Computed values

compound  symmetry  system  expt.  functional  remark  result
WTaSe₂Te₂  P6̄m2, No. 187  +1.6% uniaxial deformation along [11̄00]  -  vdW-DF-C09  -  density of states within about 0.2 eV of the Fermi level 0.547 states/eV per atom
B-Ta₂O₅  -  -  Ta2O5 (phase not stated): formation enthalpy -488.8 kcal/mol (298 K, combustion calorimetry)  LAK  doubtful: it includes the strain energy of another functional's geometry  formation energy -3.22 eV/atom
Ga3AlAs4  I-42m  +1.5% biaxial strain in the (100) plane, other dimensions held  -  DFT-r2SCAN  -  lowest optical phonon at the zone centre (negative if imaginary) 86.32 cm⁻¹
CoNiCu2  P3m1  -  -  DFT (LDA)  doubtful: it includes the strain energy of another functional's geometry  formation energy 0.10 eV/atom
In3GaAs4  R3m  +1.2% uniaxial strain along [0001]  -  DFT-PBE  -  mean transverse strain -0.254 %
hexagonal BaTiO3  P63/mmc  -  volume 13.21 Å³/atom (296 K, diffraction)  DFT-PBE  -  volume 13.5 Å³/atom
GaIn₂N₃  P3̄m1, No. 164  in the unit cell of AlIn₂N₃  -  DFT-PBE  -  elastic constant C33 403.1 GPa; elastic constant C44 106.3 GPa; Poisson's ratio (Hill average) 0.282; longitudinal speed of sound in a polycrystal 6.478 km/s; transverse speed of sound in a polycrystal 3.569 km/s; elastic Debye temperature 524.8 K
In₅P₄As  I4̄, No. 82  -  -  PBE+D3  without LO-TO splitting  highest zone-center phonon frequency 333 cm-1
tetragonal perovskite KNbO₃  -  (001) in-plane biaxial strain of +2.25%  -  HSE06@PBE  -  theoretical band gap 3.36 eV
NaSb₂  Fd3̄m, No. 227  -  -  DFT-r2SCAN  -  volume 30.1 Å³/atom
In₃PAs₂  P3m1, No. 156  -  -  GFN1-xTB (tight binding)  -  volume 27.5 Å³/atom
PdSeS  Pca2₁, No. 29  (010) in-plane biaxial strain of -1.5%  unstrained PdSeS (alloy, Pbca): band gap 0.65 eV  DFT-r2SCAN  -  theoretical smallest direct gap 0.813 eV
PbBi2Se4  -  sheet, +1% uniaxial strain in its plane, at right angles to a shortest lattice vector  -  SCAN  -  ionization energy 6.15 eV
MnSnS₂  C2/m, No. 12  -  -  DFT-PBE  -  net magnetic moment 0.00 μB/atom
GeSi₃O₈  C2/m, No. 12  (100) in-plane biaxial strain of +2%  -  HSE06@PBE  -  theoretical smallest direct gap 5.508 eV
WN₂  P6₃/mmc, No. 194  +1.2% uniaxial deformation along [0001]  -  PBE0@PBE  -  theoretical smallest direct gap 2.963 eV